Calculations on CsMg3CdP3 in Pmm2 with r²SCAN yield a calculated direct gap Eg,dir of 1.858 eV.
With DD-r2SCANH, we obtain for C16H8N2 in P-1 a calculated direct gap Eg,dir of 3.087 eV.
Calculations on C1 N4 Si1 Sr2 in C2/m with HSE06@PBE yield a calculated direct gap Eg,dir of 2.859 eV.
With PBE0, we obtain for C4 Ca1 O4 in I4_1/amd a calculated direct gap Eg,dir of 6.307 eV.
Calculations on Ga1 In1 Mg1 O4 in R3m with HSE06 yield a calculated direct gap Eg,dir of 3.930 eV.
With evGW@r2SCAN, we obtain for HfZr2TiO8 in C222 (+1.5% biaxial strain in the (010) plane) a calculated direct gap Eg,dir of 5.679 eV.
Calculations on C6H6Se4 in P2_1 (at 0.5 GPa) with DD-r2SCANH+SOC yield a calculated direct gap Eg,dir of 2.241 eV.
With GW (G0W0 from PBE), we obtain for c-ZrO2 a calculated direct gap Eg,dir of 5.241 eV. In experiments on ZrO2 (monoclinic, P21/c), the smallest direct gap is 5.3 eV (electron energy loss spectroscopy).
With r²SCAN, we obtain for Cs1 La1 O1 Te1 in R3m a calculated direct gap Eg,dir of 1.263 eV.
Calculations on S8 Sn3 Ti1 in R-3m (+2% biaxial strain in the (11-20) plane) with PBEsol0 yield a calculated direct gap Eg,dir of 2.023 eV.
Calculations on BiAs2InSe2Te4 in Pm with HSE06 yield a calculated direct gap Eg,dir of 0.602 eV.
Calculations on F1 I3 Sn1 in Pnma (at 4.5 GPa) with B3PW91 yield a calculated direct gap Eg,dir of 1.352 eV.
With TASK, we obtain for Pb3Cd2S5 in I4/mmm (+0.75% biaxial strain in the (100) plane) a calculated direct gap Eg,dir of 1.782 eV.
Calculations on ordered Li2ScAlSe1.5S2.5 in P1 with PBEsol yield a calculated direct gap Eg,dir of 2.788 eV.
With HSE06, we obtain for Ag2 F4 O2 Ru1 in C2/m a calculated direct gap Eg,dir of 2.090 eV.
With HSE06+D3, we obtain for C4H5ClN2O4 in P2_1/c (at 6 GPa) a calculated direct gap Eg,dir of 4.851 eV.
Calculations on ilmenite-type MgSnO3 in R-3 with HSE06 yield a calculated direct gap Eg,dir of 4.795 eV.
Calculations on Na2 Sn1 Te3 in Cmc2_1 with PBE0-1/3 yield a calculated direct gap Eg,dir of 2.883 eV.
With N12, we obtain for I2 K1 Tl1 in R-3m (at 2 GPa) a calculated direct gap Eg,dir of 2.908 eV.
With HSE06+D3, we obtain for Hf1 S6 Se2 Sn3 in P3m1 (+3% biaxial strain in the (10-10) plane) a calculated direct gap Eg,dir of 1.753 eV, an energy relative to the unstrained structure of 9.185 meV per atom and an average in-plane stress (tensile positive) of 1.893 GPa.
Calculations on Ge1 O1 in I4/m with vdW-DF2 yield a calculated direct gap Eg,dir of 2.058 eV.
Calculations on C9H7As3 in P-1 (at 4 GPa) with r2SCAN+D3(BJ) yield a calculated direct gap Eg,dir of 0.551 eV.
With B3LYP, we obtain for LiH3N3C3Se3Cl in R3m (at 8 GPa) a calculated direct gap Eg,dir of 2.336 eV.
Calculations on vacancy-ordered double perovskite Rb2SeBr6 (-1.2% uniaxial strain along [111]) with LDA yield a calculated direct gap Eg,dir of 2.004 eV.
Calculations on Ba1 O5 Ti2 in C2/m (+1.12% shear strain between [100] and [010]) with HSE06 yield a calculated direct gap Eg,dir of 3.870 eV.
Calculations on As5 S3 Sb1 Se6 in Cm with HSE06+D3(BJ) yield a calculated direct gap Eg,dir of 1.047 eV.
Calculations on Ti2SiGeO8 in Pmma with N12 yield a calculated direct gap Eg,dir of 1.208 eV.
Calculations on pyrochlore Bi2Sn2O7 in Fd-3m with optB88-vdW yield a calculated direct gap Eg,dir of 2.950 eV.
Calculations on As3 B2 In2 P1 in Cm (+1.5% biaxial strain in the (010) plane) with HSE03 yield a calculated direct gap Eg,dir of 0.261 eV.
Calculations on Cs6O2ClBr in Cmmm (on the lattice of Rb6O2ClBr) with HSE06 yield a calculated direct gap Eg,dir of 2.023 eV.
With DD-PBE0, we obtain for Cd1 Cs2 Sb2 Sr1 in P-4m2 a calculated direct gap Eg,dir of 1.329 eV.
With r²SCAN, we obtain for Ba1 Cu1 La1 S2 Se1 in Cmcm a calculated direct gap Eg,dir of 1.686 eV.